{"compound": "Al1 Zn3", "space_group": "C2/m", "system": "(010) biaxial strain, ε = -1%", "method": "r²SCAN+D4", "remark": "doubtful: the k-mesh, or the interpolation on it, may be too coarse", "energy relative to the unstrained cell [meV/atom]": 1.237, "mean in-plane stress, positive in tension [GPa]": -1.190}
{"compound": "C1 Ge2 Pb1 Si3 Sn1", "space_group": "Pm", "method": "MACE-MPA-0 (machine-learned potential)", "remark": "doubtful: it relaxed to a cell whose proportions differ from the given one's by over 8%", "transverse speed of sound in a polycrystal [km/s]": 1.643, "elastic Debye temperature [K]": 197.0}
{"compound": "InS (indium monosulfide)", "space_group": "C2/m", "method": "HSE06+D3(BJ)", "volume [Å³/atom]": 25, "measured": "InS (Pnnm): volume 23.29 Å³/atom (diffraction)"}
{"compound": "Co1 Pd1 Si2", "space_group": "P21", "method": "MACE-MPA-0 (machine-learned potential)", "lowest optical phonon at the zone centre (negative if imaginary) [cm⁻¹]": 81.49}
{"compound": "TiWCoCu", "space_group": "Pmmm", "system": "+2% uniaxial strain along [001], other dimensions held", "method": "HSE06", "remark": "without LO-TO splitting", "top optical phonon [cm-1]": 334}
{"compound": "Mg2 S3 Se1 Zn2", "space_group": "Pm", "system": "+0.8% uniaxial strain parallel to [010]", "method": "r²SCAN0", "calculated band gap [eV]": 4.4}
{"compound": "2H-barium nickelate", "space_group": "P63/mmc", "system": "+1.5% biaxial strain parallel to (10-10), zero out-of-plane strain", "method": "PBEsol", "remark": "doubtful", "mean electronic relative permittivity": 6.265, "long-wavelength refractive index (mean over directions)": 2.503}
{"compound": "Co1 Ir3 Sb4 Se4", "space_group": "R3", "method": "BLYP+U", "mean electron mass [m_e]": 0.48}
{"compound": "Ce1 Fe1 Ge3", "space_group": "I4mm", "system": "+1% uniaxial strain parallel to [001]", "method": "LDA", "remark": "doubtful: the average over energy may be far from the value at the Fermi level itself, and can even change the other way", "density of states within about 0.2 eV of the Fermi level [states/eV per atom]": 1.227}
{"compound": "Ir3 La1 Pt2", "space_group": "P6/mmm", "method": "PBEsol+SOC", "density of states within about 0.2 eV of the Fermi level [states/eV per atom]": 0.854}
{"compound": "Hf4 N1", "space_group": "Cmmm", "method": "HISS", "lowest optical phonon at the zone centre (negative if imaginary) [cm⁻¹]": 38.18}
{"compound": "Be2 Hg2 Te7 Zn3", "space_group": "R3m", "method": "PBEsol0+SOC", "volume [Å³/atom]": 28}
{"compound": "Ag1 Ba2 Cu1 O8", "space_group": "P1", "method": "LC-ωPBE", "shear modulus (Hill average) [GPa]": 21.24, "Young's modulus (Hill average) [GPa]": 56.86, "highest zone-centre vibration of the computed cell [cm⁻¹]": 1339, "energy of mixing from BaCuO4 and BaAgO4 in the P-1 structure [meV/atom]": 4.760, "Poisson's ratio (Hill average)": 0.339, "longitudinal speed of sound in a polycrystal [km/s]": 4.034}
{"compound": "spinel zinc silicate", "method": "r²SCAN+rVV10", "calculated smallest direct gap [eV]": 3.359, "measured": "Zn2SiO4 (willemite, R-3): band gap 5.4 eV"}
{"compound": "α-titanium", "method": "r2SCAN", "density of states within about 0.4 eV of the Fermi level [states/eV per atom]": 1.145, "Drude plasma energy (mean over directions) [eV]": 3.907, "Drude plasma energy (in the basal plane) [eV]": 3.842, "Drude plasma energy (along c) [eV]": 4.035, "resistivity times mean free path, ρλ (mean over directions) [10⁻¹⁶ Ω m²]": 12.05, "resistivity times mean free path, ρλ (in the basal plane) [10⁻¹⁶ Ω m²]": 13.05, "measured": "plasma energy 2.52 eV (Drude fit by eye to infrared optical constants)"}
{"compound": "HfNbTa2Ge2", "space_group": "Cmcm", "system": "at 5 GPa", "method": "PBEsol", "density of states within about 0.4 eV of the Fermi level [states/eV per atom]": 0.464}
{"compound": "Ni2CuAl4", "space_group": "I4/mmm", "method": "HSE06", "volume [Å³/atom]": 14}
{"compound": "alpha-tungstic oxide", "space_group": "P4/nmm", "system": "(100) biaxial strain, ε = -3.6%", "method": "r2SCAN", "remark": "doubtful: the cell's symmetry or starting geometry may have kept it from a lower structure", "highest zone-centre vibration of the computed cell [cm⁻¹]": 1083, "energy relative to the unstrained cell [meV/atom]": 61.69, "mean in-plane stress, positive in tension [GPa]": -3.795}
{"compound": "Nb5As2P3", "space_group": "P-6m2", "method": "PET-OMat-S (machine-learned potential)", "energy of formation [eV/atom]": -0.9}
{"compound": "Cu6 In1 Rh3 Sn2", "space_group": "C2/m", "method": "LDA", "remark": "doubtful: it includes the strain energy of another functional's geometry", "energy of mixing from RhCu2In and RhCu2Sn in the P4/mmm structure [meV/atom]": -7.892}
{"compound": "B2 N1 P1", "space_group": "I-42d", "method": "PBEsol", "remark": "without LO-TO splitting", "top optical phonon [cm-1]": 924}
{"compound": "Al1 As1 S1 Zn1", "space_group": "R3m", "system": "(10-10) biaxial strain, ε = +2%", "method": "HSE06", "calculated band gap [eV]": 2.0}
{"compound": "ordered Mg0.5Cd0.5Te", "space_group": "R3m", "system": "-2% uniaxial strain parallel to [0001]", "method": "r2SCAN", "energy relative to the unstrained cell [meV/atom]": 2.202, "uniaxial stress, positive in tension [GPa]": -0.975}
{"compound": "Al3 Nb1 O7", "space_group": "Cmcm", "method": "HSE06", "bulk modulus [GPa]": 106}